First-principles data

| Formula | Space group | Case | Method | Remark | Result | measured |
|---|---|---|---|---|---|---|
| Pt3SeTe5 | P31m | - | PBEsol | without LO-TO splitting | highest phonon wavenumber at q = 0 (without LO–TO splitting) 178 1/cm | - |
| Zn5Sc4Sr | - | slab model of the (110) surface, ~7 Å thick, indexed on the ordered crystal's axes, outermost Sr replaced by Ca | PBEsol | - | workfunction 3.75 eV | - |
| HgS (100) surface | Pmn21 | film thickness 9.6 Å | r2SCAN | - | avg. NN distance rNN 2.512 Å; slab thickness between the outermost nuclei 8.449 Å; minimum interatomic distance 2.489 Å | - |
| MoFe3Co | P1 | - | r2SCAN | doubtful | crystal density 8.677 g cm⁻³; avg. NN distance rNN 2.494 Å; average distance d_avg from Fe to the 14 nearest atoms 2.687 Å; average distance d_avg from Co to the 14 nearest atoms 2.684 Å | - |
| wurtzite LiBr (10-10) surface | - | film thickness 7.2 Å | PBEsol | - | avg. NN distance rNN 2.430 Å; slab thickness between the outermost nuclei 5.055 Å; minimum interatomic distance 2.397 Å | - |
| zinc-blende BeO (110) surface | - | film thickness 10.8 Å | HSE06 | - | theoretical minimum direct band gap 7.403 eV | bulk BeO (wurtzite, P63mc): band gap 10.6 eV |
| beta-WSi2 | - | - | HSE06 | - | theoretical width of the largest electronic gap close to EF 0.450 eV; theoretical energy separation between the highest filled and lowest empty states 0.450 eV | WSi2 (hexagonal, P6222): band gap 0.4 eV (film, resistivity vs temperature) |
| CaI2 | R-3m | sheet, 4 layers | r2SCAN+D3(BJ) | - | electron affinity χ 2.84 eV | - |
| Co3La3Sb (0001) surface | P63/m | film thickness 8.5 Å | r2SCAN | - | magnetization M 0.12 μ_B/atom | - |
| Pb4SSe2Te (110) surface | P4/mmm | film thickness 9.2 Å | HSE06 | - | electron affinity χ 3.59 eV | - |
| Zr2Ge (100) surface | I4/mmm | film thickness 3.9 Å | r2SCAN | - | workfunction 3.62 eV | - |
| ZrSrPI | R3m | - | PET-OMat-S (machine-learned potential) | - | bulk modulus B0 44 GPa | - |
| MoHfSb4 | Cm | neutral vacancy on the Sb sublattice (next to 1 Hf, 2 Mo and 3 Sb), 48-atom supercell, referenced to the pure elements | r2SCAN+D3(BJ) | - | E_f 2.21 eV | - |
| chalcopyrite ZnSiSb2 (110) surface | - | film thickness 10.7 Å | PBEsol | - | surface energy σ 0.64 J/m2 | - |
| Ti2NaO4 | Fd-3m | neutral vacancy on the Ti sublattice, simulation box of 28 atoms | PBEsol+DMFT | - | largest paramagnetic-state d-shell local moment at long times 0.000 μ_B; largest unscreened (instantaneous) d-shell local moment 1.175 μ_B | - |
| MgBaO2 (100) surface | P4/nmm | film thickness 11.8 Å | r2SCAN | - | surface energy σ 0.99 J/m2 | - |
| CuMgNaF6 (11-20) surface | P312 | film thickness 5.1 Å | PBEsol | - | IP 8.15 eV | - |
| Ca8Al11NiO26 | P-4 | - | mTASK | - | highest spin magnetic moment among all atomic sites 2.108 μ_B | - |
| WTi2 | P-3m1 | Nb replacing Ti, substituted fraction x = 1/36 | r2SCAN | - | substitution energy -0.13 eV | - |
| Hf8C4N | R-3m | - | LDA | doubtful: the average over energy may be far from the value at the Fermi level itself, and can even change the other way | density of electronic states g(E) within roughly 0.4 eV on either side of the Fermi level 0.360 states/eV per atom | - |
| InAl3Fe6Si6 | P1 | - | HSE06 | - | theoretical band gap 0.96 eV | - |
| Nb2MoVS8 | Imm2 | Bi substituting for S (site 1 of 4), 1 in 16 | HSE06+D3(BJ) | doubtful: the cells may differ in a second way, such as a distortion that only some of them made, so their differences needn't come from the stated change | density of electronic states g(E) within roughly 0.4 eV on either side of the Fermi level 0.375 states/eV per atom | - |
| CoFe4Mn2 | R3m | - | r2SCAN | - | magnetization M 2.90 μ_B/atom | - |
| Ru3Ca2O8 | P1 | vanadium replacing Ru (site 2 of 3), substituted fraction x = 1/6 | HSE06 | doubtful: it includes the strain energy of another functional's geometry | substitution energy -5.11 eV | - |
| Ga3InBNP4 | Cm | - | PBEsol | - | mean Ga NN distance 2.229 Å; mean In NN distance 2.238 Å | - |
| Sn4GeS4Se6 | Cm | two-dimensional structure, 2-layer stack | r2SCAN+D3(BJ) | - | electron affinity χ 5.48 eV | - |
| CuIr4La2P3 | P-4m2 | Sb replacing P (5-fold site), substituted fraction x = 1/9 | r2SCAN | - | density of electronic states g(E) within roughly 0.4 eV on either side of the Fermi level 0.395 states/eV per atom | - |
| ScAgCr2O8 | I-4m2 | - | PBEsol+DMFT | - | largest paramagnetic-state d-shell local moment at long times 0.000 μ_B; largest unscreened (instantaneous) d-shell local moment 1.702 μ_B | - |
| CoRh2Ir8 | C2/m | - | PBEsol | - | softest optical mode frequency at q = 0 (negative if unstable) 113.9 1/cm | - |
| delafossite CoPdO2 | R-3m | - | PBEsol | - | density of electronic states g(E) within roughly 0.4 eV on either side of the Fermi level 0.319 states/eV per atom | - |
| ZnMg5 | R32 | - | r2SCAN+SOC | doubtful | density of electronic states g(E) within roughly 0.4 eV on either side of the Fermi level 0.304 states/eV per atom | - |
| Fe5Co3PtNi | P4mm | (110) surface, 7.7 Å film | r2SCAN | - | workfunction 4.83 eV | - |